| Formula | Symmetry | System | measured | Method | Remark | Volume [Å³/atom] |
|---|---|---|---|---|---|---|
| triclinic AgCuIn2S2Se2 | P1 | - | - | r2SCAN+rVV10+SOC | - | 24.1 |
| cubic SnV6W | Pm-3 | - | - | PET-OMat-S (machine-learned potential) | - | 14.7 |
| tetragonal ordered PbSe0.25Te0.75 | P4/mmm | - | - | rSCAN | - | 33.5 |
| chalcopyrite silver aluminum disulfide | I-42d | -1% uniaxial strain along [001] | unstrained AgAlS2 (I-42d): volume = 20.80 Å³/atom (diffraction) | vdW-DF-C09 | - | 21.0 |
| hexagonal magnesium boronitride | - | +1.5% biaxial strain in the (0001) plane | unstrained Mg3BN3 (P63/mmc): volume = 12.46 Å³/atom (diffraction) | MS1 | - | 12.7 |
| hexagonal CuGeLa | P-6m2 | - | - | mBEEF | - | 21.8 |
| tetragonal Mo2Ru | I4/mmm | - | - | DFT (PBEsol) | - | 14.9 |
| tetragonal AlBeGaSe4 | I-4 | -0.8% biaxial strain in the (001) plane | - | hybrid DFT (HSE06) | - | 22.3 |
| rhombohedral CoZrF6 (cobalt zirconium hexafluoride) | R-3 | - | volume = 15.07 Å³/atom (diffraction) | HISS | - | 16.5 |
| NaLiH4O2BrI | Pm | at 2 GPa | - | DFT (PBEsol) | - | 14.1 |
| FeC2N2Se2 | C2/m | - | - | rVV10 | not the ground state | 18.4 |
| monoclinic Li3PSe3Te | Cm | -0.75% biaxial strain in the (100) plane | - | DFT (PBEsol) | - | 23.5 |
| Sc3GeSe2 | Immm | - | - | DFT (LDA) | - | 19.3 |
| NaCl-type cadmium(II) sulfide | - | +1% uniaxial strain along [111] | unstrained CdS (F-43m): volume = 24.81 Å³/atom (diffraction) | DFT (PBEsol) | - | 19.8 |
| monoclinic ZrBr4 (zirconium(IV) bromide) | P2/c | - | - | HSE06+D3 | - | 34.9 |
| W5Ti3 | P-4m2 | - | - | r2SCAN+SOC | - | 16.2 |